cubic perovskite CdTiO3 (Pm-3m): calculated and measured properties

### Volume
| source | value | notes |
|---|---|---|
| DFT (r2SCAN) | 11.42 Å³/atom | calculated |
| DFT (PBE) | 11.73 Å³/atom | calculated |
| PET-OMat-S (machine-learned potential) | 11.76 Å³/atom | calculated |
| SevenNet-l3i5 (machine-learned potential) | 11.74 Å³/atom | calculated |
| DFT (LDA) | 11.02 Å³/atom | calculated |
| DFT (PBEsol) | 11.33 Å³/atom | calculated |
| SevenNet-0 (machine-learned potential) | 11.72 Å³/atom | calculated |
| MACE-MPA-0 (machine-learned potential) | 11.78 Å³/atom | calculated |
| experiment | 10.55 Å³/atom | diffraction |

### Lattice constant a
| source | value | notes |
|---|---|---|
| DFT (PBEsol) | 3.84 Å | calculated |
| DFT (r2SCAN) | 3.851 Å | calculated |
| DFT (PBE) | 3.885 Å | calculated |
| experiment | 3.75 Å | diffraction |